crystal; symmetry; case; functional; result; experiment
LuSnSbO6; P312; -; r2SCAN; "crystal density 7.42 g/cm^3; energy relative to competing phases 31 meV atom⁻¹; cohesive energy 5.35 eV per atom"; -
Mn2FeSn3; No. 65; -; r2SCAN; "crystal density 7.45 g/cm^3; energy relative to competing phases 21 meV atom⁻¹; cohesive energy 3.48 eV per atom; DOS at the Fermi level 0.38 per eV per atom"; -
Ba2AlGe2; No. 72; (130) surface plane; r2SCAN; surface energy per unit area 0.47 J/m²; -
InGeTe3; No. 148; -; HSE06; calculated band-gap energy 1.17 eV; -
ZrNbB3; No. 63; -; PBEsol; resistivity of a square wire of width 8 nm at 300 K 28.1 μΩ cm; -
zinc-blende AlAs; F-43m; -; r2SCAN; "lattice contribution to the thermal conductivity along a at 300 K (Boltzmann transport, r2SCAN functional) 101.92 W/m·K; phonon thermal conductivity along b at 300 K from r²SCAN Boltzmann transport calculations 101.92 W/m·K; lattice thermal conductivity along the c axis at 300 K (BTE, r2SCAN) 101.92 W/m·K; cutoff MFP giving half of the total lattice thermal conductivity at 300 K by the BTE with the r2SCAN meta-GGA 415.0 nm; isotropic average of the lattice thermal conductivity tensor at 300 K without isotopic disorder (phonon Boltzmann equation, r2SCAN meta-GGA) 101.92 W/m·K; Γ_4ph/Γ_total of heat-carrying phonons at 300 K (r2SCAN, BTE) 18.0 %"; thermal conductivity = 91 W/(m K) (300 K, handbook value), thermal conductivity = 0.8 W/(cm K) (300 K)
AgHgS; No. 12; -; HSE06; "calculated lowest direct bandgap 2.02 eV; calculated band gap with SOC 1.84 eV"; -
YBiO4; No. 13; -; r²SCANh; "calculated lowest direct bandgap 2.26 eV; calculated band gap with SOC 2.25 eV; crystal density 7.71 g/cm^3; energy relative to competing phases -2 meV atom⁻¹"; -